DFT results

[optB88-vdW] trigonal selenium: volume = 26.9 Å³/atom; vs experimental value: volume = 26.10 Å³/atom (diffraction)
[PBEsol] ScAlO3 (scandium aluminate) (I4/mcm): volume = 9.3 Å³/atom; vs experimental value: ScAlO3 (Pnma): volume = 9.30 Å³/atom (293 K, diffraction)
[rev-vdW-DF2] WRe3O12 (Pmm2): volume = 12.5 Å³/atom
[PBE] CoRu3Si8 (R-3m): volume = 14.5 Å³/atom
[PBEsol] Ir2Ni6TaSi3 (Pm): volume = 12.0 Å³/atom
[LDA] MgZn3O4 (Pm), Pm order with 38% unlike pairs: volume = 11.4 Å³/atom
[LAK] SnGeSi (Imm2): volume = 26.8 Å³/atom
[GFN1-xTB (tight binding)] Mo3ReS5Se3 (Pm) (remark: doubtful: it relaxed to a cell whose proportions differ from the given one's by over 8%): volume = 18.5 Å³/atom
[PBE] CeYCo4Si4 (C2/m): volume = 15.0 Å³/atom
[r²SCAN] TiWO5 (I4mm), P = 12 GPa: volume = 15.9 Å³/atom
[GFN1-xTB (tight binding)] AlB7As8 (P-6m2): volume = 17.3 Å³/atom
[PBEsol] Hf5SiN8 (F-43m): volume = 12.2 Å³/atom
[PBE] HfNbSi2 (Pmc21): volume = 16.3 Å³/atom
[PBEsol] In2GaSb3 (P-3m1): volume = 26.0 Å³/atom
[SevenNet-l3i5 (machine-learned potential)] Ni6AlGe (P4/mmm): volume = 11.3 Å³/atom
[rigid-ion Morse (force field)] GeSiO4 (Imm2), at 2.5 GPa: volume = 18.6 Å³/atom
[PBEsol] CaMg14Nb (P-6m2): volume = 22.7 Å³/atom
[LDA] SC16 aluminum arsenide: volume = 20.5 Å³/atom; vs experimental value: AlAs (F-43m): volume = 22.67 Å³/atom (diffraction)
[PET-OMAD-S (machine-learned potential)] ordered Ge0.125Si0.875 (R3), -1.5% isotropic strain within the (0001) plane: volume = 18.0 Å³/atom
[PBEsol] InCuO (Cmme): volume = 17.1 Å³/atom
[MACE-MPA-0 (machine-learned potential)] Pb3HfTi2O9 (Cmmm): volume = 13.2 Å³/atom
[PET-MAD-S 1.6 (machine-learned potential)] CdHgZnS3 (P3m1), +2% isotropic strain within the (0001) plane: volume = 24.2 Å³/atom
[LDA] MgZnO2 (Cm), P3m1 order: volume = 11.5 Å³/atom
[PBE+D3(BJ)] HfZrTiTe6 (P3m1), +1.5% biaxial strain in the (0001) plane: volume = 27.9 Å³/atom
[PBE] Zr3Fe2Sb3P (P63/mcm): volume = 19.3 Å³/atom
[SevenNet-0 (machine-learned potential)] Li5SbO5 (C2/m): volume = 10.1 Å³/atom; vs experimental value: volume = 9.64 Å³/atom (diffraction)
[MACE-MPA-0 (machine-learned potential)] NaNbO3 (sodium niobate) (Amm2): volume = 13.1 Å³/atom; vs experimental value: NaNbO3 (Pbcm): volume = 11.89 Å³/atom (diffraction)
[PBEsol] rocksalt titanium nitride, +1% axial strain in the [001] direction: volume = 9.4 Å³/atom; vs experimental value: unstrained TiN (Fm-3m): volume = 9.49 Å³/atom (diffraction)
[MACE-MPA-0 (machine-learned potential)] SnSi5C6 (P3m1): volume = 11.4 Å³/atom
[PBE] YFe5Al7 (Imm2): volume = 14.4 Å³/atom
[CHGNet 0.3.0 (machine-learned potential)] RuCo3Si4 (R3), +0.75% isotropic strain within the (0001) plane: volume = 11.5 Å³/atom
[vdW-DF-cx] LuAlO3 (I4/mcm): volume = 9.9 Å³/atom